| compound | symmetry | method | remark | E_form [eV/atom] | measured |
|---|---|---|---|---|---|
| Sc2Al2AsS3 | Imm2 | r2SCAN | - | -1.20 | - |
| BeZnGe2Sb3P | P1 | r2SCAN | - | -0.06 | - |
| SnCs2Cl2Br2 | I4/mmm | LDA | - | -1.94 | - |
| Au2RbCs3AsP | Pm | PBEsol | - | -0.47 | - |
| Mo2RuAl | Immm | r2SCAN | - | -0.32 | - |
| BaSr2SnN (barium strontium tin nitride) | P4/mmm | HSE06 | - | -0.56 | - |
| intermetallic AgInAu | Ima2 | PBEsol | - | -0.09 | - |
| MoAl5 | P-62m | HSE06 | - | -0.13 | - |
| tetragonal perovskite barium titanate | - | PBEsol | - | -3.23 | formation enthalpy -1660 kJ/mol (298 K, Barin's thermochemical tables) |
| intermetallic Ag3PdNi | P2/m | PBEsol | - | 0.10 | - |
| ordered HgS0.25Te0.75 | P3m1 | PBEsol+D3(BJ) | - | -0.09 | - |
| Nb2TiC3 (niobium titanium carbide) | Immm | HSE06 | - | -0.84 | - |
| potassium oxide | Pnma | r2SCAN | - | -1.16 | K2O (anti-fluorite, Fm-3m): formation enthalpy -86.4 kcal/mol (298 K) |
| Zn2Cd6SSe7 | P3m1 | LDA | - | -0.56 | - |
| CdCu2GeSe2Te2 | C2 | optB86b-vdW | doubtful: it includes the strain energy of another functional's geometry | -0.20 | - |
| La3NAs2 | Immm | r2SCAN+SOC | - | -1.56 | - |